Calculated properties

Q: What does WC give for the (001) surface of WNi8 [I4/mmm] (7.1 Å film)?
A: The work function is 4.57 eV.

Task: estimate the HSEsol result for a neutral Mg vacancy (VMg) in MgY3C [Pm-3m] (simulation box of 40 atoms).
Answer: density of states within about 0.4 eV of the Fermi level 0.664 states/eV per atom

Q: What does rSCAN give for a Si substitutional on Ge (SiGe) (site 3 of 3) in Sr2Zn3InGe4 [P-4m2] (25% Si substitution)?
A: The density of states within about 0.4 eV of the Fermi level is 0.207 states/eV per atom.

Task: estimate the r2SCAN result for a (010) slab of In2F3 [C2/m] (thickness t = 6.5 Å).
Answer: mean distance to the nearest neighbour 2.177 Å, distance between the film's outermost nuclei 4.782 Å and shortest distance between two atoms 2.112 Å

Task: estimate the HSEsol+SOC result for Ta4RhGa [I422].
Answer: calculated band gap 0.00 eV

Task: estimate the MACE-MPA-0 (machine-learned potential) result for Ti3GaC [P4/mbm].
Answer: volume 14.1 Å³/atom

Q: What does r2SCAN give for Cs3Cd3SCl5Br3 [Cm] (middle impurity pair)?
A: The net spin moment of the cell is 2 μB, the largest spin moment on one atom is 0.708 μB and the interaction energy of the pair (negative for attraction) is -0.013 eV.

Q: What does r2SCAN give for the (10-10) surface of Ti3In3Al2 [P-62m] (6.4 Å film)?
A: The density of states within about 0.2 eV of the Fermi level is 0.837 states/eV per atom.

Task: estimate the r²SCAN-L result for Na3Ba3PBi2 [P-62m].
Answer: calculated smallest direct gap 0.722 eV

Task: estimate the PBEsol result for a (10-10) slab of Ni7Cu2 [P-62m] (thickness t = 5.9 Å).
Answer: net moment 0.47 μB/atom

Q: What does r2SCAN give for a (100) slab of U3O8 [Cmmm] (thickness t = 3.5 Å) (remark: doubtful: the cell isn't fully relaxed)?
A: The surface energy is 0.76 J/m2.

Q: What does r2SCAN give for In2Ga2Al2PN5 [C2]?
A: The energy of mixing from InGaAlN3 and InGaAlP3 in the Pmm2 structure is 114.8 meV/atom.

Q: What does r2SCAN give for the (100) surface of PbSbO2I [Cmcm] (8.6 Å film)?
A: The surface energy is 0.46 J/m2.

Q: What does r2SCAN give for NiC4N6 [P42/mnm]?
A: The lattice constant a is 6.658 Å and the lattice constant c is 7.285 Å.

Q: What does PBEsol give for a neutral Se vacancy (site 2 of 3) in Zn7Se6Te [Imm2] (28-atom cell, from the pure elements)?
A: The defect formation energy is 3.49 eV.

Task: estimate the r²SCAN+SOC result for a Hg substitutional on Ga (HgGa) in Sr5Au2Ga [Fmmm] (1 in every 4 substituted).
Answer: density of states within about 0.4 eV of the Fermi level 0.731 states/eV per atom

Q: What does r2SCAN give for ordered Mg0.5Zn0.5O [Pmmn] (remark: doubtful: it includes the strain energy of another functional's geometry)?
A: The energy of formation is -2.30 eV/atom.

Q: What does MACE-MPA-0+D3(BJ) (machine-learned potential) give for a freestanding sheet of SiAsS [P-1] (thickness of 2 layers)?
A: The cleavage energy is 0.28 J/m2.

Q: What does r2SCAN give for CoPt3Cu5 [Fmm2]?
A: The density is 13.71 g/cm³, the mean distance to the nearest neighbour is 2.555 Å, the lattice constant a is 3.720 Å, the lattice constant b is 11.31 Å, the lattice constant c is 11.08 Å and the mean distance from Co to its 12 nearest neighbours is 2.617 Å.

Task: estimate the LDA result for neutral Co on the Ni site (CoNi) in RhCo5Ni2 [Pmmn] (simulation box of 32 atoms).
Answer: density of states within about 0.4 eV of the Fermi level 1.160 states/eV per atom, spin polarisation near the Fermi level -31.40 %, net spin moment of the cell 41.71 μB and largest spin moment on one atom 1.678 μB

Q: What does MACE-MPA-0 (machine-learned potential) give for Ag3AsO4 [P-43n]?
A: The volume is 15.3 Å³/atom.
In experiments on Ag3AsO4 (P-43n), the volume is 14.31 Å³/atom (diffraction).

Q: What does PBEsol give for a (110) slab of La3NTeSe [P21/m] (thickness t = 3.8 Å)?
A: The density of states within about 0.2 eV of the Fermi level is 0.980 states/eV per atom.

Task: estimate the r2SCAN result for Ni substituting for Rh in FeRhCo2 [I-4m2] (1 in 8).
Answer: lattice constant a 3.640 Å, lattice constant c 7.242 Å, mean distance from the doped site to its 12 nearest neighbours 2.521 Å and change in volume per atom -1.227 %

Task: estimate the r²SCAN+SOC result for a (001) slab of ZrS2 [Fd-3m] (thickness t = 10.3 Å).
Answer: ionization energy 6.12 eV
Experiment gives ZrS2 (P-3m1) an ionisation energy of 6.9 eV (single crystal, (001) face, photoemission threshold).

Q: What does HSE06 give for ordered Cs0.5Rb0.5HBr2 [I422]?
A: The shear modulus (Hill average) is 4.56 GPa, the Young's modulus (Hill average) is 11.84 GPa, the elastic constant C11 is 16.09 GPa, the elastic constant C12 is 10.02 GPa, the elastic constant C13 is 5.67 GPa and the elastic constant C33 is 14.11 GPa.

Q: What does rev-vdW-DF2 give for the (110) surface of Y4AgZn [P4/mmm] (12.5 Å film) (remark: doubtful: it includes the strain energy of another functional's geometry)?
A: The surface energy is 1.06 J/m2.

Task: estimate the TASK result for a (110) slab of Au4Ag5 [I4/mmm] (thickness t = 18.3 Å).
Answer: density of states within about 0.2 eV of the Fermi level 0.228 states/eV per atom

Q: What does SOGGA give for an Al substitutional on Zn (AlZn) in Zn2MnPN4 [Fmm2] (1 in every 8 substituted) (remark: doubtful: it includes the strain energy of another functional's geometry)?
A: The substitution energy is -2.41 eV.

Task: estimate the WC result for ordered Al0.5Ga0.5BiO4 [Immm] (remark: doubtful: it includes the strain energy of another functional's geometry).
Answer: energy of mixing from GaBiO4 and AlBiO4 in the Cmmm structure 2.086 meV/atom

Task: estimate the rVV10 result for a sheet of Zr2S3Se [C2/m] (2 layers).
Answer: calculated smallest direct gap 0.782 eV

Q: What does PBEsol+DMFT give for a Zn substitutional on Au (Zn_Au) (next to 5 Au, 4 Sc and 1 V) in ScVAu4 [P4/mmm] (1 in every 16 substituted)?
A: The largest lasting moment of a d shell in the paramagnet is 2.563 μB and the largest instantaneous moment of a d shell is 2.967 μB.

Q: What does MACE-MPA-0+D3(BJ) (machine-learned potential) give for Ca2LaInSe2S2 [P2/m]?
A: The volume is 26.1 Å³/atom.